DFT results

compound & space group & measured & method & remark & result \\
\hline
ordered Cs0.4K1.6UO4 & C2/m, monoclinic & - & r2SCAN+rVV10 & - & ΔE_f -2.87 eV atom⁻¹ \\
YAgSe2 & P-3m1 & - & r2SCAN+rVV10 & - & V/N 23.7 Å^3/atom \\
Ba3ZrO5 & Immm, orthorhombic & - & r2SCAN & - & net spin moment 0.00 Bohr magnetons per atom \\
MgIr2Al2 & I4/mmm, tetragonal & - & r2SCAN+rVV10 & - & calculated band-gap energy 0.00 eV \\
potassium hexafluorohafnate & P-3m1, trigonal & K2HfF6 (C2/c): density 4.76 g/cm³ & r2SCAN & - & density ρ 4.38 g/cm3; decomposition energy ΔE_d (compound minus competing phases) 25 meV per atom; cohesive energy per atom 5.17 eV atom⁻¹ \\
ZrTa & P4/nmm, tetragonal & - & PBEsol & - & thermal pressure coefficient at room temperature (PBEsol) 2.26 MPa/K \\
Th2Cu2Se & R-3m, rhombohedral & - & r2SCAN & - & net spin moment 0.00 Bohr magnetons per atom \\
BaBr2F & C2/m, monoclinic & - & an optimally tuned hybrid with spin-orbit coupling & - & calculated band-gap energy 4.71 eV \\
Lu2CCl2 & P3m1 & - & r2SCAN+rVV10 & - & net spin moment 0.00 Bohr magnetons per atom \\
Rb2GeBr4 & I4/mmm, tetragonal & - & r2SCAN+rVV10 & - & frequency of the softest optical mode at the Brillouin-zone center 13 cm-1; top of the phonon spectrum at Γ with the LO–TO correction applied 181 cm-1; average frequency of the IR-active modes 13 cm-1 \\
sulfur dichloride & Aea2, orthorhombic & - & r2SCAN+rVV10 & - & V/N 28.4 Å^3/atom \\
BaAg2SiS4 & I-42m, tetragonal & - & DD-r2SCANH with spin-orbit coupling & - & minimum direct energy gap less the fundamental gap with the dielectric-dependent hybrid DD-r²SCANH 0.44 eV \\
TlBH4 & P63mc & - & r2SCAN & - & net spin moment 0.00 Bohr magnetons per atom \\
Sb2Se2S & R-3m, rhombohedral & Sb2Se2S (alloy, Pnma): band gap 1.25 eV (nanostructure, optical absorption) & HSE06 & - & calculated E_g^dir 0.31 eV \\
URu3B & Pm-3m, cubic & - & r2SCAN & - & TDDFT absorption depth at 30.4 nm 14.8 nm; TDDFT absorption depth at 58.4 nm 5.9 nm; 30.4 nm reflectivity calculated with time-dependent DFT 2.08 %; 58.4 nm reflectivity calculated with time-dependent DFT 18.9 % \\
NaVMoO6 & Cm, monoclinic & - & r2SCAN & without LO-TO splitting & highest Γ-point phonon frequency 998 cm-1 \\